First-principles data

We ran r²SCAN-L on Zr3Ni4Ge2Si2 (Immm) and found that its electronic density of states near the Fermi level (within about 0.4 eV) is 0.406 states/eV per atom.

When BaSrAgBi (F4̄3m) (-2% (111) biaxial strain) is calculated with DFT-PBEsol, the calculated electronic band gap is 0.00 eV.

When Mn₃Fe₃PtPd (P4mm) (fixed Mn₃Fe₃PtNi cell) is calculated with N12 (remark: doubtful), the magnetic moment is 0.53 μB/atom.

When FePt₂Cd (P4/mmm) is calculated with N12, the atomic volume is 15.2 Å3/atom.

When PdCuIn₂ (P6̄m2) is calculated with DFT-PBEsol, the lowest ω_opt(Γ) (< 0 if imaginary) is 72.92 cm⁻¹.

When IrPtNi₂Al₄ (I4mm) is calculated with PET-OMat-S (machine-learned potential), the single-crystal elastic constant C44 is 102.1 GPa, the isotropic Poisson ratio (VRH) is 0.360, the speed of sound (longitudinal, polycrystalline) is 5.109 km s⁻¹, the polycrystalline shear wave velocity is 2.390 km s⁻¹ and the Debye temperature derived from elastic moduli is 338.1 K.

When Pb₃Mg₂Se₅ (R3̄m) is calculated with DFT-r2SCAN, the calculated min. direct gap is 1.013 eV.

When W3MoO12 (Pmmm) (+1.6% biaxial strain in the (010) plane) is calculated with DFT-r2SCAN (remark: doubtful), the directionally averaged hole effective mass (harmonic mean) is 1.713 m_0 and the elastic strain energy is 9.108 meV/atom.

When Fe₃Ni (P2/m) (+1% [100] uniaxial strain) is calculated with MS1, the magnetic moment is 2.17 μB/atom.

We ran DFT-PBEsol on Pb₃CdS₂Se₂ (R3m) (-2.25% (112̄0) biaxial strain) and found that its directionally averaged hole effective mass (harmonic mean) is 0.243 m_0, its elastic strain energy is 7.690 meV/atom and its mean in-plane stress σ∥ (positive = tensile) is -2.157 GPa.

When Rh5Co (Cmmm) is calculated with DFT-PBEsol, the volumetric mass density is 12.17 g/cm³, the average nearest-neighbor distance ⟨dNN⟩ is 2.620 Å, the a-axis lattice constant is 3.742 Å, the b is 11.19 Å, the lattice parameter c is 3.736 Å and the mean bond length between the Rh site and its 12 nearest neighbours is 2.645 Å.

In experiments on unstrained SiC (F-43m), the volume is 10.35 Å³/atom (diffraction). When 3C-SiC (+1% (111) biaxial strain) is calculated with DFT-PBEsol, the atomic volume is 10.5 Å3/atom.

When SiSn (P4122) (+3.6% shear strain between [100] and [001]) is calculated with DFT-HSE06, the calculated min. direct gap is 0.320 eV, the elastic strain energy is 5.736 meV/atom and the shear stress σs is 1.915 GPa.

We ran GLLB-SC on MgCdZnS3 (P63mc) and found that its directionally averaged hole effective mass (harmonic mean) is 0.737 m_0.

When C₆H₉InF₃NO (P2₁/c) is calculated with rVV10, the enthalpy of formation is -0.68 eV per atom.

When InSeCl (P3m1) is calculated with r²SCAN+D3(BJ), the electron effective mass m* is 0.26 m_0.

We ran DFT-PBEsol on HMnOI (Cmc2₁) and found that its electron effective mass m* is 0.34 m_0.

We ran HSE06+D3(BJ) on Hf₂PtS₆ (C2/m) (at a pressure of 6 GPa) and found that its calculated min. direct gap is 1.140 eV and its directionally averaged hole effective mass (harmonic mean) is 0.610 m_0.

We ran DFT-PBEsol on Zr₂TiPd₂Ni₂As₄ (Pm) (+3% biaxial strain parallel to (001), zero out-of-plane strain) and found that its elastic strain energy is 26.72 meV/atom and its mean in-plane stress σ∥ (positive = tensile) is 8.254 GPa.

We ran SevenNet-0 (machine-learned potential) on AlGaIn₆N₆As₂ (Cm) and found that its enthalpy of formation is -0.01 eV per atom.

When CaBF₅ (Pmn2₁) is calculated with HSE06+BSE, the extinction coefficient k at 193 nm is 0.000.

When Fe₃In (P6₃/mmc) is calculated with SevenNet-0 (machine-learned potential), the arithmetic mean of the Voigt and Reuss shear moduli is 24.71 GPa, the VRH Young's modulus is 68.40 GPa, the single-crystal elastic constant C11 is 126.1 GPa, the single-crystal elastic constant C12 is 94.19 GPa, the single-crystal elastic constant C13 is 75.39 GPa and the single-crystal elastic constant C33 is 143.4 GPa.

When Sn₇S₆Se (R3̄) (+1.5% (112̄0) biaxial strain) is calculated with DFT-r2SCAN, the atomic volume is 25.3 Å3/atom.

We ran DFT-PBEsol on La₄PbAsTe₂ (P2/m) and found that its electronic density of states near the Fermi level (within about 0.2 eV) is 0.386 states/eV per atom.